Calculated properties

- Ta-Mo-Rh compound Ta2MoRh in P4/mmm, no. 123: HSE06 volume 16 Å³ per atom
- sodium silver gold carbide Na3AgAu2C6 in C2/m, no. 12: r2SCAN volume 18 Å³ per atom
- Ti-Au-Ni-Al compound Ti2AuNiAl2 in P-6m2, no. 187: EAM (force field) volume 17 Å³ per atom
- Ir-Ag compound IrAg3 in Pm-3m, no. 221: PBEsol volume 16 Å³ per atom
- Nb3MoS8 in R3m: r2SCAN+D3(BJ) volume 19 Å³ per atom
- tin sulfide SnS2 in Fd-3m, no. 227, -1.2% uniaxial strain along [001]: CHGNet 0.3.0 (machine-learned potential) volume 25 Å³ per atom
- cobalt nitride CoN in F-43m, no. 216, -4.5% uniaxial strain along [110]: TM volume 9 Å³ per atom
- KZrAsO5 in C2/c, no. 15: HSE06 volume 15 Å³ per atom
- orthorhombic NiSi in Pnma, no. 62, +3% biaxial strain in the (001) plane: PET-OMat-S (machine-learned potential) volume 12 Å³ per atom; vs measured: unstrained NiSi (Pnma): volume = 12.09 Å³/atom (diffraction)
- CoI3 in R-3, at 4.5 GPa: vdW-DF-cx volume 26 Å³ per atom
- Nb-Ru-Mo compound NbRuMo4 in P3m1, no. 156: r2SCAN+SOC volume 16 Å³ per atom
- ZrRuCoSi2 in I-4m2: LDA volume 14 Å³ per atom
- YGaO2S in P4mm, no. 99: r2SCAN volume 15 Å³ per atom
- gold bismuth sulfide AuBiS2 in R-3m, no. 166, -1.5% biaxial strain in the (0001) plane: PET-OMat-S (machine-learned potential) volume 29 Å³ per atom
- CsRbCd2P2 in P4mm, +1.6% biaxial strain in the (001) plane: PET-MAD-S 1.6+D3(BJ) (machine-learned potential) volume 28 Å³ per atom
- Pt-Au-In compound PtAu2In in I-4m2, no. 119: HSE06 volume 17 Å³ per atom
- tungstenite (WS2) in P63/mmc, no. 194: rVV10 volume 19 Å³ per atom; vs measured: volume = 17.68 Å³/atom (diffraction)
- Mg-Pt-Cu compound Mg2Pt5Cu in I4/mmm, no. 139: PBEsol volume 15 Å³ per atom
- Cu2SnSSe2 in Cmc21: r2SCAN volume 22 Å³ per atom
- calcium tin sulfide Ca2SnS3 in Immm, no. 71: PBEsol volume 23 Å³ per atom
- Zn3HgS2Se2 in C2, no. 5: r2SCAN volume 23 Å³ per atom
- tungsten platinum molybdenum sulfide WPtMo2S8 in P-6m2, no. 187: rVV10 volume 19 Å³ per atom
- SrGeAs2O8 in C2/m: vdW-DF-cx volume 13 Å³ per atom
- GaAl2AsBi2 in P3m1, no. 156: PBEsol volume 29 Å³ per atom
- GaIn3As4 in P2/m, at 6 GPa: HSE06 volume 21 Å³ per atom
- indium tin antimonide InSnSb in P3m1, no. 156, -1.5% uniaxial strain along [0001]: PBEsol volume 28 Å³ per atom
- CuHg2GaTe3S in Cm, no. 8: vdW-DF3-opt1 volume 29 Å³ per atom
- MgAgSe2O6 in C2/m, -1.2% uniaxial strain along [100]: SevenNet-l3i5 (machine-learned potential) volume 16 Å³ per atom
- Ca2Al2O5 in Fmmm: PBEsol volume 11 Å³ per atom
- Pt-Zn-Al compound PtZn2Al in Pmmn, no. 59: r2SCAN+rVV10 volume 14 Å³ per atom
- CdB2GeO6 in R-3, no. 148: r2SCAN volume 10 Å³ per atom
- CeFeGe3 in I4mm, -1% uniaxial strain along [001]: LDA volume 17 Å³ per atom